Computed values

r2SCAN+D3(BJ) predicts that Mg4Se2I3Br (Cm) has an average volume per atom of 27.3 Å³/atom.
DFT-r2SCAN gives AgCu4NiSn2 (Pm) (+2% isotropic strain within the (010) plane) an average volume per atom of 14.9 Å³/atom.
DFT-PBEsol predicts that LiBGeS4 (C2) has an average volume per atom of 20.4 Å³/atom.
r2SCAN+D3(BJ) gives ZnAl2GeO6 (P-3m1) an average volume per atom of 10.5 Å³/atom.
LAK gives cubic perovskite potassium metaniobate (at a pressure of 8 GPa) an average volume per atom of 12.8 Å³/atom. Experimentally, KNbO3 (P4mm) at ambient pressure has a volume of 12.98 Å³/atom (diffraction).
r2SCANh predicts that Ag2HgSnSe2Te2 (C2) has an average volume per atom of 30.7 Å³/atom.
DFT-r2SCAN predicts that Pb2SnS3 (Immm) has an average volume per atom of 26.0 Å³/atom.
MEAM (force field) gives CoPt2 (I4/mmm) an average volume per atom of 14.0 Å³/atom.
DFT-r2SCAN gives Hg2GeTe4 (I-4) (-1% isotropic strain within the (100) plane) an average volume per atom of 33.3 Å³/atom.
DFT-HSE06 gives BaPdSn2 (Cmcm) an average volume per atom of 27.9 Å³/atom.
BEEF-vdW gives Nb8CuNi3Ag12 (R-3m) (remark: doubtful) an average volume per atom of 17.3 Å³/atom.
PET-MAD-S 1.6+D3(BJ) (machine-learned potential) gives FrCsPtH2 (P4/nmm) an average volume per atom of 26.2 Å³/atom.
BEEF-vdW gives Ba6Ni5O15 (R32) (at 3 GPa) an average volume per atom of 14.1 Å³/atom.
PET-OMAD-S (machine-learned potential) predicts that In3Ga5As8 (R3m) (R3m atomic arrangement with 25% mixed pairs) has an average volume per atom of 24.8 Å³/atom.
SevenNet-l3i5+D3(BJ) (machine-learned potential) gives perovskite zinc metagermanate (Pnma) an average volume per atom of 9.5 Å³/atom.
DFT-HSE06 gives Mo3Au (Pm-3n) an average volume per atom of 15.6 Å³/atom.
DFT-r2SCAN predicts that MgPtGa (I4mm) has an average volume per atom of 15.7 Å³/atom.
PET-OMat-S (machine-learned potential) predicts that TaIrCuAl5 (P3m1) has an average volume per atom of 15.8 Å³/atom.
MACE-MPA-0 (machine-learned potential) gives Nb4CrCuB4 (P4/m) an average volume per atom of 11.5 Å³/atom.
HSE12s gives LaCuO3 (Pm-3m) (at a pressure of 4 GPa) an average volume per atom of 10.9 Å³/atom. As measured, LaCuO3 (P4/mmm) at ambient pressure has a volume of 11.59 Å³/atom (diffraction).
DFT-PBEsol predicts that PbCa3O4 (Pm-3m) has an average volume per atom of 14.7 Å³/atom.
HSE06+D3 gives Sb4O2S2TeSe (P-1) (P-1 atomic arrangement with 100% mixed pairs) an average volume per atom of 24.1 Å³/atom.
DFT-r2SCAN predicts that Ag2Bi2ZrO4Se2 (I4/mmm) has an average volume per atom of 16.6 Å³/atom.
DFT-r2SCAN predicts that Zr3NiO (Cmcm) (-3% isotropic strain within the (001) plane) has an average volume per atom of 15.4 Å³/atom.
r2SCAN+D3(BJ) predicts that CTe2 (Pnma) has an average volume per atom of 34.9 Å³/atom.
PBEsol+D3(BJ) predicts that NaCuIn2Se4 (Ama2) has an average volume per atom of 25.3 Å³/atom.
DFT-HSE06 predicts that MgHfPtZn (P42/mmc) (+1.2% isotropic strain within the (001) plane) has an average volume per atom of 17.4 Å³/atom.
BEEF-vdW gives barium cuprate (Cmmm) (+0.8% [010] uniaxial strain) an average volume per atom of 16.1 Å³/atom.
DFT-r2SCAN gives SrZn2Sb2 (P-3m1) (+1.2% [1-100] uniaxial strain) an average volume per atom of 27.4 Å³/atom. As measured, unstrained SrZn2Sb2 (P-3m1) has a volume of 27.06 Å³/atom (diffraction).
TPSS gives MgSnPBi (I212121) an average volume per atom of 30.8 Å³/atom.
DFT-HSE06 gives Mg4Sc6HfZr (I4/mmm) an average volume per atom of 23.7 Å³/atom.
DFT-HSE06 predicts that Rh3AgCu2Al2 (Pmmm) (+0.8% [010] uniaxial strain) has an average volume per atom of 13.5 Å³/atom.